Crystal & Symmetry & System & Method & Remark & Highest optical phonon frequency at Γ [1/cm] & expt. \\
\hline
Ag₂BeBr₄ & I4̄2m, tetragonal & - & GFN1-xTB (tight binding) & without LO-TO splitting & 523 & - \\
SbNS2F6 & C2/m & at 3 GPa & PET-OMat-S+D3(BJ) (machine-learned potential) & without LO-TO splitting & 1527 & - \\
trigonal V$_{2}$TiSiC$_{4}$ & P3m1 & under uniaxial strain of +2.25% in the [0001] direction, other dimensions fixed & HSE06 hybrid DFT & without LO-TO splitting & 738 & - \\
r-BN & - & pressurized to 1.5 GPa & DFT-LDA & without LO-TO splitting & 1424 & BN (rhombohedral, ABC stacking, R3m) at ambient pressure: highest zone-centre phonon = 1366 cm⁻¹ (powder, Raman spectroscopy) \\
tetragonal CaCo$_{2}$Si$_{2}$ & I4/mmm & (001)-plane biaxial strain: +1.2% & HSE06 hybrid DFT & without LO-TO splitting & 394 & - \\
tetragonal BaMg$_{4}$Ge$_{2}$Si & P4/mmm & - & SevenNet-l3i5 (machine-learned potential) & without LO-TO splitting & 214 & - \\
monoclinic Cu$_{2}$HgSiSSe$_{3}$ & Cm & - & WC & without LO-TO splitting & 465 & - \\
hexagonal Ni$_{3}$Ag$_{2}$Bi & P$\bar{6}$m2 & keeping the Ni$_{3}$In$_{2}$Bi lattice & r2SCAN meta-GGA & without LO-TO splitting & 215 & - \\